Crystal	Space group	System	Theory	Remark	V/N [Å³ per atom]	experimental value
B6As5Sb	Cm	+2% biaxial strain in the (001) plane	r2SCAN	-	14.9	-
monoclinic ordered HfMo0.5W0.5O5	Pm	(001)-plane biaxial strain: +1%	r2SCAN	-	13.0	-
Nb	Im-3m	+0.8% biaxial strain in the (110) plane	ADP (force field)	-	17.9	unstrained Nb (Im-3m): volume = 18.56 Å³/atom (diffraction)
orthorhombic ordered Zn0.4Hg0.6Se0.2Te0.8	Immm	-	PET-OMat-S (machine-learned potential)	-	26.2	-
Co2FeB2	P4/mbm	-	OFR2	doubtful	8.3	-
SrRh2SiGe	Fmm2	Fmm2 order	r2SCAN	-	18.5	-
Sc2CuAgO4	C2/m	at 1.5 GPa	PBEsol	-	12.9	-
orthorhombic FeCuGe	Cmcm	-	HSE06	-	13.5	-